DFT results

[PBE] chalcocyanite (CuSO4) (remark: in its own antiferromagnetic order): net magnetic moment μ = 0.0 μB/atom
[vdW-DF3-opt2] orthorhombic CoP: net magnetic moment μ = 0.0 μB/atom
[PBE+U] PrFe4P12 (space group Im-3) (remark: in its own antiferromagnetic order; 4f moments left out): net magnetic moment μ = 0.0 μB/atom
[rev-vdW-DF2] Nb: net magnetic moment μ = 0.0 μB/atom
[r2SCAN+D4] cubic GaV4S8: net magnetic moment μ = 0.4 μB/atom; vs experimental value: saturation moment per atom 0.062 μB
[RPBE] tetragonal TiRh: net magnetic moment μ = 0.0 μB/atom
[AM05] spinel LiTi2O4 (space group #227): net magnetic moment μ = 0.0 μB/atom
[optB86b-vdW] cubic Ca3Fe2Si3O12 (space group #230) (remark: in its own antiferromagnetic order): net magnetic moment μ = 0.0 μB/atom
[rev-vdW-DF2] marcasite-type CrSb2 (remark: in its own antiferromagnetic order): net magnetic moment μ = 0.0 μB/atom; vs experimental value: CrSb2 (I4/mcm): saturation moment per atom 0.4 μB (saturation moment)
[revPBE] tetragonal MnGeP2 (space group #122) (remark: in its own antiferromagnetic order): net magnetic moment μ = 0.0 μB/atom
[PBEsol] CeVO4 (space group I41/amd): net magnetic moment μ = 0.2 μB/atom
[r2SCAN+D3] cubic FeV2O4 (space group #227) (remark: D3 may have made this false; in its own antiferromagnetic order): net magnetic moment μ = 0.0 μB/atom; vs experimental value: saturation moment per atom 0.279 μB (spinel, 4.2 K)
[B3LYP] L12 FePt3 (space group #221): net magnetic moment μ = 1.3 μB/atom; vs experimental value: FePt3 (disordered, Fm-3m): saturation moment per atom 1 μB (disordered by plastic deformation, 24.9 at.% Fe)
[BEEF-vdW] red bronze KMo3O9: net magnetic moment μ = 0.0 μB/atom
[PBEsol] orthorhombic CsCeCdSe3 (space group #63): net magnetic moment μ = 0.2 μB/atom
[revTPSS] rutile CoF2 (remark: in its own antiferromagnetic order): net magnetic moment μ = 0.0 μB/atom